Calculated properties

C6H7ClO3 [Pnma] was studied in r²SCAN+rVV10, where its 2p orbital population per C atom (occupied states) equals 2.5, its VBM-referenced center of mass of the occupied C 2p partial DOS equals -5.35 eV, its 1s orbital population per H atom (occupied states) equals 0.6, its VBM-referenced center of mass of the occupied H 1s partial DOS equals -5.75 eV, its 2p orbital population per O atom (occupied states) equals 4.3 and its VBM-referenced center of mass of the occupied O 2p partial DOS equals -5.25 eV.

Within r²SCAN+U, Mn2PuO6 [Pnnm] is found to have a 2p orbital population per O atom (occupied states) of 4.7 and a VBM-referenced center of mass of the occupied O 2p partial DOS of -3.74 eV.

LaFeSn3 [I4mm] was studied in DFT-r2SCAN, where its partial DOS of La 5d states at EF per eV and La atom equals 0.36, its partial DOS of La 4f states at EF per eV and La atom equals 0.11, its partial DOS of Fe 3d states at EF per eV and Fe atom equals 0.76, its partial DOS of Sn 5s states at EF per eV and Sn atom equals 0.052 and its partial DOS of Sn 5p states at EF per eV and Sn atom equals 0.26.

Ca4PrO(BO3)3 [Cm] was studied in DFT-HSE06 (remark: 4f levels left out), where its calculated minimum direct band gap equals 6.08 eV.

Mg4In3 [Immm] was studied in DFT-r2SCAN, where its Re(ε) at 633 nm equals -35 and its imaginary relative permittivity (2nk) at 633 nm equals 28.

Within DFT-r2SCAN, Ti2VMo3 [Cmmm] is found to have a first-neighbor distance r(V–Mo) of 2.60 Å and a first-neighbor distance r(Ti–Mo) of 2.68 Å.

Ca3Tm2UN6 [C2/m] was studied in DFT-r2SCAN, where its DOS effective mass md* of the conduction band equals 6.5 m_e, its effective density of states for electrons at T = 300 K equals 4.1e+20 per cm³, its energy separation to the next conduction band equals 0.34 eV, its effective mass (holes) equals 4.2 m_e, its density-of-states mass md* for holes equals 10 m_e and its 300 K effective density of valence-band states NV equals 8.5e+20 per cm³.

Within DFT-r2SCAN, Ti3Al (trititanium aluminide) [Pm-3n] is found to have a nearest-neighbour spacing d(Ti–Ti) of 2.56 Å and a first-neighbor distance r(Ti–Al) of 2.86 Å.

Experiment gives Na3H5Se4O16 (P-1) a volume of 12.28 Å³/atom (diffraction). Within DFT-r2SCAN, Na3H5Se4O16 [P-1] is found to have a V/N of 12 Å3/atom.

KBeInF6 [P2_1/m] was studied in DFT-r2SCAN, where its average Bader volume of K equals 17.8 Å3, its average Bader volume of Be equals 1.3 Å3, its average Bader volume of In equals 10.5 Å3 and its average Bader volume of F equals 13.3 Å3.

C8H6BrCl3O [P-1] was studied in r²SCAN+rVV10, where its 24 component of the elastic stiffness tensor in Voigt notation equals -2.7 GPa, its 25 component of the elastic stiffness tensor in Voigt notation equals 0.1 GPa, its 26 component of the elastic stiffness tensor in Voigt notation equals -1.0 GPa, its 34 component of the elastic stiffness tensor in Voigt notation equals 2.2 GPa, its 35 component of the elastic stiffness tensor in Voigt notation equals -0.8 GPa and its 36 component of the elastic stiffness tensor in Voigt notation equals -1.3 GPa.

Cu3AsSe4 [I-42m] was studied in DFT-r2SCAN, where its DOS(EF) equals 0.23 per eV per atom.

Y2NiMnO6 [C2/m] was studied in r²SCAN+U, where its electron effective mass along [010] equals 1.6 m_e, its conduction-band effective mass at 11° from [10−1] equals 2.0 m_e and its conduction-band effective mass at 24° from [101] equals 2.6 m_e.

Within DFT-r2SCAN, YAuSe2 [Ima2] is found to have an a-axis electron effective mass of 0.18 m_e, an electron effective mass along [010] of 0.23 m_e and an electron mass parallel to the c-axis of 1.2 m_e.

NiPd4AlP [P4/mmm] was studied in DFT-r2SCAN, where its V/N equals 14 Å3/atom.

Within DFT-r2SCAN, Tb2Pd2Pb [P4/mbm] is found to have a Re(ε) at 633 nm of 0.47 and an imaginary relative permittivity (2nk) at 633 nm of 17.

Within r²SCAN+rVV10, LaIn3Bi2 [C2/c] is found to have a Vzz at the La nucleus of -4.68 ×10²¹ V/m², a ηQ(La) of 0.55, a modulus of the lanthanum nuclear quadrupole coupling e²Qq/h of 23.3 MHz, a max. NQR freq. (La) of 4.83 MHz, a Vzz at the Bi nucleus of -23.4 ×10²¹ V/m² and a ηQ(Bi) of 0.35.

Within r²SCAN+rVV10, C11H14N3O5P [P-1] is found to have a V/N of 9 Å3/atom.

Within DFT-r2SCAN, Na2SrNp2O7 [I4/mmm] is found to have a V/N of 15 Å3/atom.

BaAsTeO6 [P312] was studied in DFT-HSE06, where its calculated bandgap energy equals 0.1 eV.

Zn2TiO4 (dizinc titanate) [Imma] was studied in DFT-r2SCAN, where its Vzz at the Ti nucleus equals -3.76 ×10²¹ V/m², its ηQ(Ti) equals 0.56, its modulus of the titanium nuclear quadrupole coupling e²Qq/h equals 22.5 MHz and its max. NQR freq. (Ti) equals 4.66 MHz.

Within DFT-r2SCAN, Sr3Mg3Zn8 [Immm] is found to have an imaginary part of the dielectric constant due to interband transitions at 3 eV of 8.6 and an imaginary part of the dielectric constant due to interband transitions at 5 eV of 3.2.

Sr4CaMg5 [P4/mmm] was studied in DFT-r2SCAN (remark: metallic, and in good metals electrons carry most of the heat), where its Pugh's ductility index (B/G) equals 1.64, its vl equals 4.05 km s⁻¹, its transverse speed of sound equals 2.35 km s⁻¹, its average speed of sound equals 2.61 km s⁻¹, its characteristic Debye temperature Θ equals 235 K and its minimum lattice contribution to the thermal conductivity equals 0.45 W m-1 K-1.

Li2CuHfO4 [I-4m2] was studied in DFT-r2SCAN, where its DOS effective mass md* of the conduction band equals 7.1 m_e, its effective density of states for electrons at T = 300 K equals 4.7e+20 per cm³, its ΔE to next CB (same spin) equals 3.83 eV, its effective mass (holes) equals 3.9 m_e, its density-of-states mass md* for holes equals 5.6 m_e and its 300 K effective density of valence-band states NV equals 3.3e+20 per cm³.